FeB-type titanium monosilicide (Pnma), +2% uniaxial strain along [001] by r2SCAN -> cell volume per atom 14.9 Å3/atom
KNa₂Cl₃ (Immm) by PBE -> cell volume per atom 26.3 Å3/atom
ZrW2MoN4 (P3m1) by r2SCAN -> cell volume per atom 10.6 Å3/atom
YPbPTe (P4/mmm) by PBE -> cell volume per atom 28.9 Å3/atom
Sr₂HfSnS₆ (P4/mmm), at 2.5 GPa by PBEsol -> cell volume per atom 23.2 Å3/atom
CoAl₃ (P4/mmm) by MEAM (force field) -> cell volume per atom 14.1 Å3/atom
MoC (P63mc) by SevenNet-l3i5 (machine-learned potential) (remark: doubtful: it relaxed to a cell whose proportions differ from the given one's by over 8%) -> cell volume per atom 11.2 Å3/atom
HfTe₂ (hafnium ditelluride) (P3̄m1), +2.4% uniaxial strain along [0001] by LDA -> cell volume per atom 28.1 Å3/atom
CoNi₃Si₈ (Pmmm), +1% biaxial strain in the (001) plane by PET-OMAD-S (machine-learned potential) -> cell volume per atom 13.0 Å3/atom
MgCdGe₂O₄ (Pm) by PBE -> cell volume per atom 18.1 Å3/atom
InGaSeTe (Fmmm) by RPBE -> cell volume per atom 31.5 Å3/atom
Zn₂TeS (P4̄m2) by r2SCAN -> cell volume per atom 23.9 Å3/atom
Ga₂Al₂SbAs₃ (Amm2), +1.5% uniaxial strain along [010] by PBEsol -> cell volume per atom 24.4 Å3/atom
GaAl2Sb3 (I-4m2) by PBEsol -> cell volume per atom 29.1 Å3/atom
V₂S₃Se (P6̄m2), P-6m2 order with 15% unlike pairs by PBE+D3(BJ) -> cell volume per atom 17.0 Å3/atom
CaZrC₄ (P2/m), P-1 order with 67% unlike pairs by PBEsol -> cell volume per atom 12.4 Å3/atom
MgHg₄O₅ (R3m) by PBE -> cell volume per atom 17.0 Å3/atom
Ba3Al3SiGe2 (R32) by PBE -> cell volume per atom 28.5 Å3/atom
HfNiGeSi (Pm), +2.4% biaxial strain in the (001) plane by PET-OMat-S (machine-learned potential) -> cell volume per atom 16.1 Å3/atom
L12 Pt₃Sn (Pm3̄m) by MACE-MPA-0 (machine-learned potential) -> cell volume per atom 16.7 Å3/atom [expt.: volume 16.00 Å³/atom (diffraction)]
TiAuAg2 (P4/mmm) by PBEsol -> cell volume per atom 16.8 Å3/atom
Sn (tin) (Ia3̄), -2% uniaxial strain along [001] by GFN1-xTB (tight binding) -> cell volume per atom 29.9 Å3/atom [expt.: unstrained Sn (I41/amd): volume 27.05 Å³/atom (diffraction)]
Sc₃GaN₄ (R3̄m), -2.4% biaxial strain in the (0001) plane by MACE-MPA-0+D3(BJ) (machine-learned potential) -> cell volume per atom 10.3 Å3/atom
WC-type vanadium nitride, +1% uniaxial strain along [1-100] by SevenNet-l3i5 (machine-learned potential) -> cell volume per atom 8.7 Å3/atom [expt.: unstrained VN (Fm-3m): volume 8.77 Å³/atom (diffraction)]
CdHgSSe (R3m) by MACE-MPA-0+D3(BJ) (machine-learned potential) -> cell volume per atom 27.5 Å3/atom
Ti₃Ni₃B (Fd3̄m) by PBE -> cell volume per atom 12.8 Å3/atom
Zr₃GeO₈ (I4̄2m) by PBEsol -> cell volume per atom 10.9 Å3/atom [expt.: volume 10.91 Å³/atom (diffraction)]
delafossite copper indium oxide (R3̄m) by PET-MAD-S 1.6 (machine-learned potential) -> cell volume per atom 13.6 Å3/atom [expt.: volume 13.60 Å³/atom (diffraction)]
WS₂ (tungsten disulfide) (P6₃/mmc) by GFN1-xTB (tight binding) -> cell volume per atom 17.1 Å3/atom [expt.: volume 17.68 Å³/atom (diffraction)]
NbWCr₂N₂ (P4/nmm) by LDA -> cell volume per atom 10.6 Å3/atom
Zn₂BiBr (R3m) by LDA -> cell volume per atom 29.0 Å3/atom
Ba₂TiTaO₆ (P4/mmm), -1.5% biaxial strain in the (001) plane by vdW-DF-cx -> cell volume per atom 13.0 Å3/atom